compound, symmetry, case, expt., method, remark, result
W2Si3C5, P3m1, -, -, PBE, -, density of states within about 0.2 eV of the Fermi level 0.353 states/eV per atom
HfTaSi2, R-3m, -1% uniaxial strain along [11-20], -, PBEsol, -, volume 17.5 Å³ per atom
ZrAg2BaTe4, No. 35, -, -, r2SCAN, without LO-TO splitting, highest zone-center phonon frequency 238 cm⁻¹
SnSi4Ge5, R3m, -, -, PBEsol, -, lattice constant a 3.991 Å; lattice constant c 49.08 Å; density 4.372 g/cm³; mean distance to the nearest neighbour 2.414 Å
AlCuPt6, No. 123, -, -, EAM (force field), -, volume 14.5 Å³ per atom
W3MoO12, Pmm2, +1.5% uniaxial strain along [001], -, PBEsol, doubtful, hole mass (harmonic mean over directions) 1.630 m_e
InAu, No. 123, P4/mmm symmetry prior to optimization, -, PBE, -, volume 21.3 Å³ per atom
Ge3Si, No. 10, -, -, PET-OMat-S (machine-learned potential), without LO-TO splitting, highest zone-center phonon frequency 439 cm⁻¹
TaTiO4, No. 119, +3% uniaxial deformation along [100], -, PBE, -, "density of states within about 0.2 eV of the Fermi level 0.425 states/eV per atom; spin polarisation near the Fermi level 62.49 %; largest spin moment on one atom 0.544 μB; energy relative to the unstrained cell 1.668 meV/atom; uniaxial stress, positive in tension 2.289 GPa"
Cu2Ag3Cl5, No. 12, (010)-plane biaxial strain: -3%, -, SevenNet-l3i5 (machine-learned potential), -, volume 23.2 Å³ per atom
BiSbS3, R3m, -, -, PET-OMat-S+D3(BJ) (machine-learned potential), -, volume 24.7 Å³ per atom
Nb3TaP4, No. 12, -, -, MACE-MPA-0 (machine-learned potential), -, formation energy -0.60 eV per atom
CoMo2, No. 225, under an applied pressure of 2.5 GPa, -, EAM (force field), not the ground state, volume 16.9 Å³ per atom
NbW3S5Se3, No. 156, -, -, rev-vdW-DF2, -, volume 19.2 Å³ per atom
cadmoselite (CdSe), -, -, band gap = 1.8 eV (0 K), GW (G0W0 from PBEsol), -, calculated band gap 1.29 eV
In6GeS, No. 187, -, -, MACE-MPA-0 (machine-learned potential), -, formation energy 0.06 eV per atom
MoWS2Se2, No. 156, (0001)-plane biaxial strain: -3%, "MoWS2Se2 (alloy, P63/mmc): optical gap = 1.74 eV (nanostructure, UV-Vis absorbance)", HSE06, -, calculated band gap 1.28 eV
In2GaAl2P5, R3m, +0.5% biaxial strain in the (10-10) plane, -, PBEsol, -, mean electron effective mass 0.13 electron masses
Cu3NbSe2S2, Cmm2, -0.5% biaxial strain in the (001) plane, -, LDA, doubtful, mean electron effective mass 1.11 electron masses
SnSiC2, No. 156, -, -, PET-MAD-S 1.6 (machine-learned potential), without LO-TO splitting, highest zone-center phonon frequency 805 cm⁻¹
Sn2SSe3, No. 12, -, -, PBEsol+D3, doubtful: it includes the strain energy of another functional's geometry, formation energy -0.44 eV per atom
CSnO4, No. 4, -, -, PBE, -, elastic Debye temperature 405.8 K
Ba3ZrSn2O9, P4/mmm, -, -, SevenNet-l3i5 (machine-learned potential), -, lowest optical phonon at the zone centre (negative if imaginary) 72.24 cm⁻¹
SiO2, Ama2, +2% biaxial strain in the (100) plane, "unstrained SiO2 (P3221): volume = 12.58 Å³/atom (298 K, diffraction)", PBEsol, -, volume 16.1 Å³ per atom